La2Sc2O4SeS (space group Amm2) by HSE06 → atomic volume 18 Å3/atom
ZrMoSeTe3 (space group #156), Te-site Sb (site 3 of 3), 1 in 12 by OFR2 (remark: doubtful: it includes the strain energy of another functional's geometry) → substitution energy E_sub 1.3 eV
Y2CoS (space group P21/m) by HSE06 → magnetization M 0.2 μB/atom
Mg-Pd compound MgPd8 (space group #139), (110) slab, 11.7 Å film by HSE06 → electronic density of states near the Fermi level (within about 0.2 eV) 0.793 states/eV per atom
ordered Mg0.25Hg0.25Zn0.5Te (space group #160), neutral Zn-on-Mg antisite, 32-atom cell, from the pure elements by PET-OMat-S (machine-learned potential) → defect formation enthalpy ΔH_f 0.8 eV
calcium niobium bismuth oxide (CaNbBi2O8) (space group #65) by r2SCAN+D3(BJ) → computed VBM–CBM gap 0.0 eV
indium tin selenide (In3Sn3Se8) (space group #166), neutral He interstitial, 28-atom cell, from the pure elements by OFR2 (remark: doubtful: it includes the strain energy of another functional's geometry) → defect formation enthalpy ΔH_f 0.2 eV
Hf3TiS4Se4, P substituting for S (site 4 of 4) in a sheet, 1 in 12 by r²SCAN (remark: doubtful) → E_vac − E_F 6.3 eV
YHg3 (space group P63/mmc) by PET-OMAD-S (machine-learned potential) → atomic volume 22 Å3/atom; vs experiment: volume 22.56 Å³/atom (diffraction)
francium copper fluoride (FrCuF3) (space group #140) by GGA-PBEsol → lowest ω_opt(Γ) (< 0 if imaginary) 49.15 1/cm
lanthanum chromium fluoride (LaCrF6) (space group #225), (001) slab, 8.4 Å film by HSE12s → computed VBM–CBM gap 6.4 eV
scandium bismuth sulfide (ScBi3S6) (space group #11) by GGA-PBEsol → lowest ω_opt(Γ) (< 0 if imaginary) 17.46 1/cm
gallium aluminum nitride (Ga3Al4N7) (space group #166) by GGA-PBEsol → compression modulus 251 GPa
ZrVSb (space group I4/mmm), (001) surface, 14.3 Å film by r2SCAN+D3(BJ)-ATM → surface energy σ 1.3 J/m²
Sc-Cu-In compound ScCuIn (space group #194), (11-20) slab, 6.7 Å film by HISS (remark: doubtful) → electronic density of states near the Fermi level (within about 0.2 eV) 0.578 states/eV per atom
ordered Sn0.75Si0.25STe (space group #1) by LAK → conduction-band effective mass 0.58 m₀
La-Ru-Pd compound La2RuPd (space group #225), (110) slab, 10.1 Å film by HSE06 → E_vac − E_F 2.8 eV
stannite Cu2HgGeS4 (space group I-42m), Nb substituting for Hg, 1 in 5 by r2SCAN+D3(BJ)-ATM → substitution energy E_sub 0.0 eV
Mn-Fe-Pt-Ni compound Mn4FePtNi4 (space group #83), (110) slab, 4.7 Å film by r²SCAN → magnetization M 2.4 μB/atom
WMo9Ge4Si2 (space group P1), neutral Mo vacancy (site 2 of 8), 32-atom cell by r²SCAN → electronic density of states near the Fermi level (within about 0.4 eV) 0.572 states/eV per atom
AlB2-type YbB2, neutral Yb vacancy defect, 54-atom cell by OFR2 → electronic density of states near the Fermi level (within about 0.4 eV) 0.360 states/eV per atom
cadmium manganese bromide (CdMnBr4) (space group #166), Mn-site Ga, 1 in 4 by rev-vdW-DF2 (remark: doubtful: the moment doesn't fit the electron count, so bands are partly filled on this k-mesh) → net magnetic moment of the simulation cell (spin only) 14.21 Bohr magnetons, largest on-site spin moment 4.372 Bohr magnetons
Ta4PtNi (space group P4/mcc), (101) surface, 5.9 Å film by BEEF-vdW → electronic density of states near the Fermi level (within about 0.2 eV) 1.118 states/eV per atom
BaMgCdPAs (space group #36) by MS0 → atomic volume 25 Å3/atom
Pt5Se6Te4 (space group P-1), As substituting for Se (site 2 of 3), 1 in 12 by r2SCAN+rVV10 (remark: doubtful: it includes the strain energy of another functional's geometry) → substitution energy E_sub 0.2 eV
lanthanum iridium gallium germanide (LaIr2GaGe) (space group #129), neutral Ga-on-Ge antisite, 30-atom cell, from the pure elements by GGA-PBEsol → defect formation enthalpy ΔH_f 0.3 eV
Ti-W-Zn compound Ti5WZn2 (space group #139) by r²SCAN → electronic density of states near the Fermi level (within about 0.2 eV) 1.274 states/eV per atom
AlIn2N2P (space group #44) by r²SCAN → unit-cell parameter a 3.642 Å, unit-cell parameter b 10.51 Å, c lattice constant 5.215 Å, density 5.249 g cm⁻³, ⟨d_NN⟩ 2.060 Å, average distance between P and its 4 nearest neighbours 2.425 Å
Au-Cu-Zn compound Au5Cu6Zn (space group #71), (001) slab, 17.7 Å film by vdW-DF2 (remark: doubtful) → electronic density of states near the Fermi level (within about 0.2 eV) 0.309 states/eV per atom
Ag3CdHg2P3S12 (space group #5) by r²SCAN → conduction-band effective mass 0.29 m₀
hafnium titanium nitride (HfTi4N4) (space group #87), Ti-site Bi, 1 in 16 by r2SCAN+SOC (remark: doubtful: it includes the strain energy of another functional's geometry) → substitution energy E_sub 8.5 eV
Po6Bi4As2Se3 (space group C2/m) by r2SCAN+D3(BJ) → energy of mixing ΔE_mix (reference states: Po2As2Se and Po2Bi2Se, both in space group R-3m) 10.90 meV atom⁻¹